Calculated properties

Crystal & Symmetry & Case & measured & Theory & Remark & Result \\
\hline
Co5Al4Ge2 & P-3m1 & - & - & r2SCAN meta-GGA & - & energy of formation -0.36 eV/atom \\
KCaBiF6 & Cmcm & - & - & r2SCAN meta-GGA & - & computed band gap 5.04 eV \\
Ca2CuH5 & Ama2 & - & - & r2SCAN+rVV10 & - & volume 11.3 Å³/atom \\
HgZnSnGeP4 & I-4 & - & - & r2SCAN+rVV10 & - & density 5.43 g/cm³; energy above competing phases 26 meV/atom; cohesive energy 3.16 eV/atom \\
Ni3Al2Si3 & Pmmn & - & - & r2SCAN meta-GGA & - & shear modulus 89 GPa; Young's modulus 228 GPa \\
ZnNiSi2O6 & C2/c & - & - & r2SCAN+U & - & shear modulus 65 GPa; Young's modulus 164 GPa \\
Cu2In2SiS6 & Cc & - & - & HSE06 hybrid DFT & - & computed band gap 1.81 eV \\
KLa7Pt2Rh2Te6 & P-3m1 & - & - & r2SCAN+D4 & - & density 7.10 g/cm³; energy above competing phases 24 meV/atom; states at Fermi level 0.54 per eV per atom \\
NaSnP & R3m & - & - & r2SCAN+rVV10 & - & density 3.73 g/cm³; energy above competing phases 26 meV/atom; cohesive energy 3.08 eV/atom \\
HfTiIr2Pt4 & I4/mmm & - & - & r2SCAN meta-GGA & - & volume 15.3 Å³/atom \\
Pb2Ir2O7 pyrochlore & - & - & - & r2SCAN meta-GGA & - & bulk modulus 173 GPa \\
Ba3NTe & Cmcm & (010) surface & - & GGA-PBEsol & - & work function 1.68 eV \\
Ba2BiInS5 & Cmc21 & - & band gap = 1.55 eV (UV-vis-NIR optical absorption) & HSE06 hybrid DFT & - & computed band gap 2.28 eV \\
W9FeAl & P4/nmm & - & - & r2SCAN meta-GGA & - & density 17.04 g/cm³; energy above competing phases 44 meV/atom; cohesive energy 7.27 eV/atom; states at Fermi level 0.33 per eV per atom \\
Cd3Ga2Ge3O12 & Ia-3d & - & - & HSE06 hybrid DFT & - & computed band gap 3.74 eV \\
ZrNbSi2SbSe & P4/nmm & - & - & r2SCAN meta-GGA & - & bulk modulus 121 GPa \\
Mg3(AsO4)2 & P4332 & - & - & HSE06 hybrid DFT & - & computed least direct gap 5.26 eV; density 4.16 g/cm³; energy above competing phases 38 meV/atom \\
BiRu3O9 & R-3 & - & - & HSE06+D3 & - & computed least direct gap 1.97 eV; density 6.65 g/cm³; energy above competing phases 90 meV/atom \\
K3La2V3O12 & C2/c & - & - & evGW0 from r2SCAN & - & least direct gap by evGW0 6.79 eV \\
Fe3C & P6322 & - & Fe3C (Pnma): formation enthalpy = 25.1 kJ/mol, or 0.065 eV/atom (298 K) & OFR2 & - & energy of formation 0.06 eV/atom \\
NiSi2 & Fm-3m & (111) surface & - & RPBE & on (111), next to Si & barrier to splitting gaseous H2 in RPBE 1.24 eV; transition-state energy for splitting H2 in RPBE 1.24 eV; energy of H2's fragments side by side in RPBE -0.21 eV \\
In3AlSeS5 & P31 & - & - & HSE06 hybrid DFT & - & net moment 0.00 μB/atom \\
Ca24Sn3PoO32 & Pm-3m & - & - & r2SCAN meta-GGA & - & density 3.88 g/cm³; energy above competing phases 18 meV/atom; cohesive energy 5.48 eV/atom \\
Ba2LaYPd4 & Pm & - & - & r2SCAN meta-GGA & - & elongation of the equilibrium shape 1.24; flatness of the equilibrium shape 1.15; share of the equilibrium shape on its main form of face 29 %; mean surface energy of the equilibrium shape 0.63 J/m²; formation energy of a 5 nm particle -0.580 eV per atom; sphericity of the equilibrium shape 0.89 \\
Ni13Rh2O16 & R-3m & - & - & r2SCAN+U & - & energy of formation -1.16 eV/atom \\
As2O3 & P21 & - & - & G₀W₀@r2SCAN (with r2SCAN's spin-orbit coupling added) & - & computed least direct gap by G0W0 with spin-orbit coupling 5.44 eV; computed excess of the least direct gap over the band gap by G0W0 with spin-orbit coupling 0.11 eV \\
Y5Co4Ga3 & Pm & (20-1) surface & - & r2SCAN meta-GGA & - & surface energy 1.20 J/m2 \\
Th5Sn2As4N4 & R-3m & - & - & r2SCAN+rVV10 & - & density 8.74 g/cm³; energy above competing phases -39 meV/atom; cohesive energy 6.19 eV/atom; states at Fermi level 0.11 per eV per atom \\
HgTa2PS2 & P-6m2 & - & - & r2SCAN meta-GGA & - & volume 20.1 Å³/atom \\
La2TeO6 & P212121 & - & - & r2SCAN meta-GGA & - & net moment 0.00 μB/atom \\
CuAu-type NbIr & - & - & bulk modulus = 301 GPa (CuAu type) & r2SCAN meta-GGA & - & bulk modulus 276 GPa \\
ThZrO4 & P21 & - & - & HSEsol & - & energy of formation -3.79 eV/atom \\